Computed values

Calculations on intermetallic Ti2Cd (Fmmm, No. 69) with WC yield a near-Fermi-level density of states (DOS, window half-width ≈ 0.4 eV) of 0.776 states/eV per atom.

With rev-vdW-DF2+SOC, we obtain for intermetallic CrRh2Sn (I4/mmm, No. 139) (+1% strain applied along the [110] axis) a near-Fermi-level density of states (DOS, window half-width ≈ 0.4 eV) of 0.644 states/eV per atom, a maximum spin magnetic moment on a single atom of 2.831 μB and a magnitude of the largest atomic orbital magnetic moment of 0.022 μB.

Calculations on intermetallic Hf2FePd9 (P-3m1, No. 164) with r²SCAN (remark: not the ground state) yield a near-Fermi-level density of states (DOS, window half-width ≈ 0.4 eV) of 0.367 states/eV per atom, a spin polarization ratio near the Fermi energy of -33.66 %, a frequency of the highest optical mode at Γ in the computed cell of 219.9 1/cm, a maximum spin magnetic moment on a single atom of 3.716 μB and an E_mix (ref. FePd3 and HfPd3, both Pm-3m) of -12.22 meV per atom.

Calculations on La6MnZnN2 (lanthanum manganese zinc nitride) (I4/mmm, No. 139) with HSE yield a near-Fermi-level density of states (DOS, window half-width ≈ 0.4 eV) of 0.596 states/eV per atom, a spin polarization ratio near the Fermi energy of -15.54 % and a maximum spin magnetic moment on a single atom of 4.830 μB.

Calculations on intermetallic BaSr3ZnCd (Amm2, No. 38) with GGA-PBEsol yield a near-Fermi-level density of states (DOS, window half-width ≈ 0.4 eV) of 0.889 states/eV per atom, a G_VRH of 12.77 GPa, a polycrystalline Young's modulus (Hill) of 31.21 GPa, a frequency of the highest optical mode at Γ in the computed cell of 115.8 1/cm, an E_mix (ref. Ba4ZnCd and Sr4ZnCd, both Cmmm) of 2.971 meV per atom and a ν_VRH of 0.222.

With HSE, we obtain for Co4SiGe (Imma, No. 74) (fixed Pd4SiGe cell) a near-Fermi-level density of states (DOS, window half-width ≈ 0.4 eV) of 0.272 states/eV per atom, a spin polarization ratio near the Fermi energy of 20.41 % and a maximum spin magnetic moment on a single atom of 2.281 μB.

Calculations on W2O3 (tungsten oxide) (R-3c, No. 167) with vdW-DF3-opt1 yield a near-Fermi-level density of states (DOS, window half-width ≈ 0.4 eV) of 0.118 states/eV per atom.

Calculations on Nb10CoRh (C2/m) (+3% biaxial strain in the (100) plane) with HSE yield a near-Fermi-level density of states (DOS, window half-width ≈ 0.4 eV) of 0.731 states/eV per atom, an E_strained − E_unstrained of 24.25 meV per atom and a mean in-plane stress σ∥ (positive = tensile) of 7.171 GPa.

With r²SCAN, we obtain for La4Pt4SbP3 (Imm2, No. 44) a near-Fermi-level density of states (DOS, window half-width ≈ 0.4 eV) of 0.381 states/eV per atom.

Calculations on TiAlMoNi (Cmm2) with r²SCAN yield a near-Fermi-level density of states (DOS, window half-width ≈ 0.4 eV) of 0.818 states/eV per atom and a frequency of the highest optical mode at Γ in the computed cell of 346.7 1/cm.

With rSCAN, we obtain for MgMnPt2 (Pmmm) (at 1.5 GPa) a near-Fermi-level density of states (DOS, window half-width ≈ 0.4 eV) of 0.288 states/eV per atom and a maximum spin magnetic moment on a single atom of 4.092 μB.

With GGA-PBEsol, we obtain for Mn3Sn (P4mm) a near-Fermi-level density of states (DOS, window half-width ≈ 0.4 eV) of 0.908 states/eV per atom and a maximum spin magnetic moment on a single atom of 2.717 μB. In experiments on Mn3Sn (P63/mmc), the ordered moment is 2.54 μB (single crystal, for Mn, single-crystal neutron diffraction at 300 K).

Calculations on AlB2-type ScB2 with OFR2 yield a near-Fermi-level density of states (DOS, window half-width ≈ 0.4 eV) of 0.287 states/eV per atom.

With HSE, we obtain for ZrW2MoSi8 (zirconium tungsten molybdenum silicide) (Pmmm, No. 47) a near-Fermi-level density of states (DOS, window half-width ≈ 0.4 eV) of 0.173 states/eV per atom.

With rSCAN, we obtain for SnGe2C (Pmm2, No. 25) a near-Fermi-level density of states (DOS, window half-width ≈ 0.4 eV) of 0.276 states/eV per atom.

With GGA-PBEsol, we obtain for Ca2Al3SnGe4 (calcium aluminum tin germanide) (Cm, No. 8) a near-Fermi-level density of states (DOS, window half-width ≈ 0.4 eV) of 0.224 states/eV per atom and a frequency of the highest optical mode at Γ in the computed cell of 308.5 1/cm.

With LDA, we obtain for intermetallic LaPtIn3 (Fmm2, No. 42) a near-Fermi-level density of states (DOS, window half-width ≈ 0.4 eV) of 0.489 states/eV per atom.

Calculations on intermetallic Sr8CoIrAu2 (I4/mmm, No. 139) with r²SCAN (remark: doubtful: the cell isn't fully relaxed) yield a near-Fermi-level density of states (DOS, window half-width ≈ 0.4 eV) of 0.712 states/eV per atom, a spin polarization ratio near the Fermi energy of -27.46 %, a frequency of the highest optical mode at Γ in the computed cell of 150.8 1/cm, a maximum spin magnetic moment on a single atom of 1.764 μB and an E_mix (ref. Sr4IrAu and Sr4CoAu, both P4/mmm) of 24.24 meV per atom.

With SCAN+rVV10, we obtain for intermetallic LuScZnIn (I4/mmm, No. 139) a near-Fermi-level density of states (DOS, window half-width ≈ 0.4 eV) of 0.596 states/eV per atom.

Calculations on ZrIr2Fe (P4/mmm) with LDA (VWN) yield a near-Fermi-level density of states (DOS, window half-width ≈ 0.4 eV) of 1.082 states/eV per atom, a spin polarization ratio near the Fermi energy of -33.52 % and a maximum spin magnetic moment on a single atom of 1.730 μB.

Calculations on Sr8Co3Ru (Pm-3m) with GGA-PBEsol yield a near-Fermi-level density of states (DOS, window half-width ≈ 0.4 eV) of 1.860 states/eV per atom, a spin polarization ratio near the Fermi energy of -54.62 %, a G_VRH of 10.52 GPa, a polycrystalline Young's modulus (Hill) of 26.80 GPa, an elastic stiffness c11 of 61.92 GPa and an elastic stiffness c12 of -1.28 GPa.

Calculations on intermetallic Mg2Hg2RhNi (C2, No. 5) with r²SCAN yield a near-Fermi-level density of states (DOS, window half-width ≈ 0.4 eV) of 0.413 states/eV per atom, a G_VRH of 42.44 GPa, a polycrystalline Young's modulus (Hill) of 109.7 GPa, a frequency of the highest optical mode at Γ in the computed cell of 313.9 1/cm, an E_mix (ref. Mg4RhNi and Hg4RhNi, both I422) of -69.58 meV per atom and a ν_VRH of 0.292.

Calculations on AlB2-type YB2 with HSE yield a near-Fermi-level density of states (DOS, window half-width ≈ 0.4 eV) of 0.236 states/eV per atom.

Calculations on SnGe8Pb3 (Pmm2, No. 25) with HSE yield a near-Fermi-level density of states (DOS, window half-width ≈ 0.4 eV) of 0.114 states/eV per atom.